First-principles data

Compound	Symmetry	System	experiment	Theory	Result
cubic potassium silicofluoride	-	-	density = 2.75 g/cm³ (hieratite)	DFT (r2SCAN)	density 2.82 g/cm³; energy above competing phases -73 meV/atom; cohesive energy 4.71 eV/atom
tetragonal AlCuSiSe4	I-4	-	-	HSE06+D3	volume 22 Å³/atom
B2 RuNb(100) surface	-	-	-	DFT (r2SCAN)	surface energy 2.5 J/m2
β-sodium azide	-	-	formation enthalpy = 5.1 kcal/mol	r2SCAN+rVV10	formation energy -0.2 eV/atom
tetragonal GaMg2	I4/mmm	-	GaMg2 (P-62c): volume = 20.15 Å³/atom (diffraction)	DFT (r2SCAN)	volume 20 Å³/atom
rhombohedral TaHf2Se2S4	R-3m	-	-	DFT (r2SCAN)	volume 24 Å³/atom
GaAs–AlAs alloy (40% AlAs) doped with Mg to 10^18.3 cm⁻³ and grown at 550 °C at anion share 0.42	-	-	-	VASP (PBEsol with hybrid band edges)	log10 of the holes per cm³ 17.52; acceptor level 0.0353 eV; log10 of the compensating charge per cm³ 17.77; supersaturation 0.224 eV
rhombohedral Th4LiSb2Te3(0001) surface	R-3m	another termination	-	r2SCAN+rVV10	surface energy 0.4 J/m2